In the lab, MgV2O6 (C2/m) shows a = 9.279, b = 3.502, c = 6.731 Å (powder, X-ray diffraction, on the paper's own axes). DFT-PBEsol gives magnesium metavanadate (C2/m, monoclinic) (-1.6% uniaxial strain along [100]) a lattice constant a of 9.721 Å, a cell length b of 3.484 Å, a length of lattice vector c of 6.984 Å, a mass per unit volume of 3.162 g/cc, an avg. NN distance r_NN of 1.736 Å and a min. Mg–1NN distance of 2.022 Å.